Simulation summary

Crystal  Symmetry  Case  Method  Remark  Result  measured
NdThPd₆(112) slab  P4/mmm  -  r2SCAN  -  H adsorption energy (r2SCAN) -0.803 eV; ΔE_CO* (r2SCAN) -1.76 eV; E_ads(H) − E_ads(CO) (r²SCAN) 0.96 eV  -
Ga₂AlN₃  Imm2  -  a search for surface states (r2SCAN)  may differ on a face or cut of like energy  theoretical energy depth to which empty surface states extend into the bandgap 0.16 eV; theoretical extension of filled surface states into the gap from the valence band edge 0.19 eV; theoretical energy range of the band gap covered by surface states 0.35 eV  -
Tb₂Ni₂Zn(013) slab  Immm  no spin  r2SCAN  -  surface energy γ 1.34 J/m2  -
Y₃In₅O₁₂  Ia3̄d  -  r2SCAN  -  mean atomic volume 13.7 Å³/atom  -
SrZrO₃  Pnma  -  QSGW  -  minimum vertical gap Eg,dir in qsGW 7.21 eV  -
LiScO₂  I4₁/amd  -  r2SCAN+rVV10  -  bulk modulus K 134 GPa  -
corundum-type Mg₄Ta₂O₉  P3̄c1  -  r2SCAN  -  net magnetic moment μ 0.00 μB/atom  -
SrGa2Te4  Cccm  -  HSEsol  -  mean atomic volume 32.1 Å³/atom  volume 32.54 Å³/atom (diffraction)